Calculated properties

ordered Cs₀.₅Rb₀.₅CuHfN₂ (I-42m), +1.5% biaxial strain in the (001) plane | HSEsol | computed lowest direct bandgap 1.786 eV
TiIrCoAl (P4mm) | r2SCAN meta-GGA (remark: doubtful) | ⟨v_F⟩ 2.549 10⁵ m/s
Au5Sb (R32), -1.6% biaxial strain in the (0001) plane | GGA-PBEsol | volume 18.0 Å3/atom
GaYAs₂ (P3m1) | MACE-MPA-0 (machine-learned potential) | minimum optical phonon frequency ω_min at the Γ point (imaginary modes negative) 34.22 cm^-1
ZrPCl (P-4m2), at 2 GPa | HSE06 hybrid DFT | computed band gap 1.24 eV
CuInS₂ (P3m1) | GGA-PBE | formation energy from the elements -0.43 eV/atom; vs experimental value: CuInS2 (I-42d): formation enthalpy -222 kJ/mol (give or take 0.034, from 902 to 1,110 K, by Knudsen-cell mass spectrometry)
ZrW2 (Fd-3m), -1.2% biaxial strain in the (001) plane | PW91 (remark: without LO-TO splitting) | highest phonon wavenumber at q = 0 (without LO–TO splitting) 262 cm^-1
TiFe₂Co₂Ni₇ (P-4m2) | DFT-LDA | computed band gap 0.00 eV
MgZn₆O₇ (Imm2), +1% biaxial strain in the (001) plane | MACE-MPA-0 (machine-learned potential) | volume 12.4 Å3/atom
Mg₃Sb (Pm-3m) | PET-OMAD-S (machine-learned potential) | volume 22.4 Å3/atom
LaIr3 (R-3m), at 8 GPa | r2SCAN meta-GGA | lattice parameter a 5.324 angstrom | unit-cell edge length c 26.30 angstrom | density ρ 16.57 g/cm3 | ⟨d_NN⟩ 2.728 angstrom | shortest center-to-vertex distance in the La coordination polyhedron 3.074 angstrom | longest La–X distance (X = first-shell neighbor) 3.682 angstrom; vs experimental value: LaIr3 (rhombohedral PuNi3 type, R-3m) at ambient pressure: a = 5.32, c = 26.34 Å (hexagonal setting, diffraction)
ZrWHf₂N₄ (P-3m1), on the lattice of ZrWMo2N4 | revTPSS | electronic density of states near the Fermi level (within about 0.2 eV) 0.403 states/eV per atom